Computed values

## orthorhombic NaAsSTe (#25)
PET-OMAD-S (machine-learned potential) results
remark: without LO-TO splitting
top optical phonon: 331 cm-1

## tetragonal KTl$_{2}$AsO$_{4}$ (#121)
DFT (PBEsol) results
remark: without LO-TO splitting
top optical phonon: 747 cm-1

## alpha-Sn (Fd-3m)
MACE-MPA-0 (machine-learned potential) results
remark: without LO-TO splitting
top optical phonon: 158 cm-1
experiment: Sn (alpha-Sn, diamond structure, Fd-3m): highest zone-centre phonon 197 cm⁻¹ (film, Raman spectroscopy)

## rock-salt ZrN (#225)
DFT (PBE) results
remark: without LO-TO splitting
top optical phonon: 477 cm-1

## AlB2-type ScB$_{2}$, uniaxial strain ∥ [1-100]: -1%
MACE-MPA-0 (machine-learned potential) results
remark: without LO-TO splitting
top optical phonon: 754 cm-1

## B2 CoAl
r2SCAN meta-GGA results
remark: without LO-TO splitting
top optical phonon: 348 cm-1

## rock-salt SnSe (Fm-3m)
LDA+SOC results
remark: without LO-TO splitting
top optical phonon: 54 cm-1

## orthorhombic ordered Mg$_{0.625}$Cd$_{0.375}$S (#16)
PET-MAD-S 1.6 (machine-learned potential) results
remark: without LO-TO splitting
top optical phonon: 386 cm-1

## hexagonal NaNbS$_{2}$ (#194), (10-10)-plane biaxial strain: +1.5%
DFT (PBE) results
remark: without LO-TO splitting
top optical phonon: 397 cm-1

## Ge-III
DFT (PBE) results
remark: without LO-TO splitting
top optical phonon: 271 cm-1
experiment: Ge (diamond cubic, Fd-3m): highest zone-centre phonon 300.5 cm⁻¹ (300 K, micro-Raman spectroscopy)

## rhombohedral Li$_{2}$ZrSO$_{6}$ (#146)
PET-OMat-S+D3(BJ) (machine-learned potential) results
remark: without LO-TO splitting
top optical phonon: 850 cm-1

## InGaAl2P4 (P3m1), biaxial ε∥ = -1.5%, (0001) plane
DFT (PBEsol) results
remark: without LO-TO splitting
top optical phonon: 448 cm-1